- AsBeNa (P4/nmm, tetragonal): DFT-r2SCAN atomic volume 17.2 A^3/atom; vs lab value: AsBeNa (P63/mmc): volume = 18.85 Å³/atom (diffraction)
- Hg3S2Se (Immm, orthorhombic): DFT-r2SCAN atomic volume 21.9 A^3/atom
- CuIrRhW (I-4m2, tetragonal): DFT-PBEsol atomic volume 13.6 A^3/atom
- Al3Sc2Zn (R-3m, rhombohedral), biaxial ε∥ = -0.75%, (0001) plane: DFT-HSE06 atomic volume 17.6 A^3/atom
- BaTiAs2 (P63/mmc): MS-PBEl atomic volume 24.8 A^3/atom
- GaIr2Zn (Fm-3m, cubic): DFT-r2SCAN atomic volume 13.6 A^3/atom
- CuPt-type GaSb0.5As0.5, superlattice with 1/1 periodicity: AM05 atomic volume 25.8 A^3/atom
- In2Ir2La (I4/mmm, tetragonal): DFT-PBEsol atomic volume 21.6 A^3/atom
- ordered In0.4Ga0.2Al0.4N (R3m, rhombohedral): DFT-r2SCAN atomic volume 12.6 A^3/atom
- SnTe2 (P-3m1, trigonal): rVV10 atomic volume 32.9 A^3/atom
- O2Si (P6_322, hexagonal): DFT-HSE06 atomic volume 15.9 A^3/atom; vs lab value: O2Si (P3221): volume = 12.57 Å³/atom (diffraction)
- Pt2AgAu (P2/m): DFT-PBEsol atomic volume 15.8 A^3/atom
- Te2V (P-6m2, hexagonal): r2SCAN+rVV10 atomic volume 27.1 A^3/atom; vs lab value: Te2V (C2/m): volume = 24.47 Å³/atom (diffraction)
- Ba2LaNbO6 (R-3, rhombohedral), biaxial ε∥ = -0.8%, (0001) plane: MACE-MPA-0 (machine-learned potential) atomic volume 16.6 A^3/atom; vs lab value: unstrained Ba2LaNbO6 (C2/m): volume = 16.10 Å³/atom (diffraction)
- LaMgSn (P6_3/mmc, hexagonal): DFT-r2SCAN atomic volume 27.9 A^3/atom
- AlHg2 (Cmmm, orthorhombic): DFT-HSE06 atomic volume 22.4 A^3/atom
- AgInMn2Te4 (I-42m, tetragonal), biaxial ε∥ = -1.5%, (001) plane: DFT-HSE06 atomic volume 32.9 A^3/atom
- AgTi2 (I4/mmm, tetragonal), -0.5% axial strain in the [001] direction: SevenNet-l3i5 (machine-learned potential) atomic volume 17.4 A^3/atom
- MoSi4V (C2/m, monoclinic): DFT-r2SCAN atomic volume 13.0 A^3/atom
- BVO4 (I-4): DFT-HSE06 atomic volume 14.6 A^3/atom
- ClHHg (P1, triclinic): HSE06+D3(BJ) atomic volume 22.6 A^3/atom
- ordered Ga0.2Al0.8N (Imm2, orthorhombic): SG4 atomic volume 10.6 A^3/atom
- ordered Hf0.75Zr0.25N (Cmmm, orthorhombic): DFT (LDA) atomic volume 11.2 A^3/atom
- AlGaP2 (P-4m2), 1 + 1 superlattice: PET-OMat-S+D3(BJ) (machine-learned potential) atomic volume 20.2 A^3/atom